Computed values

- 19H-carborundum: DFT (r2SCAN) refractive indices for light polarised (across c) 2.557, refractive indices for light polarised (along c) 2.601 [measured: SiC (P63mc): refractive index = 2.6161 (along c, Cauchy fit to minimum-deviation data); SiC (hexagonal, P63mc): refractive index = 2.648 (at 589 nm, in the basal plane, 300 K)]
- Rb₂LuScS₄ in P-3m1, no. 164: r²SCAN+rVV10 rms displacement at 298 K (S, c) 0.088 Å, rms displacement at 298 K (S, perpendicular to c) 0.086 Å